| crystal | symmetry | case | method | result | measured |
|---|---|---|---|---|---|
| HgCdSTe | R3m | -1.5% (101̄0) biaxial strain | DFT-PBE | theoretical band gap 0.00 eV | - |
| NbOCl₃ | P4̄2₁m | +2.4% [100] uniaxial strain | rev-vdW-DF2 | volume per atom 23.1 Å³/atom | unstrained NbOCl3 (P-421m): volume 23.43 Å³/atom (diffraction) |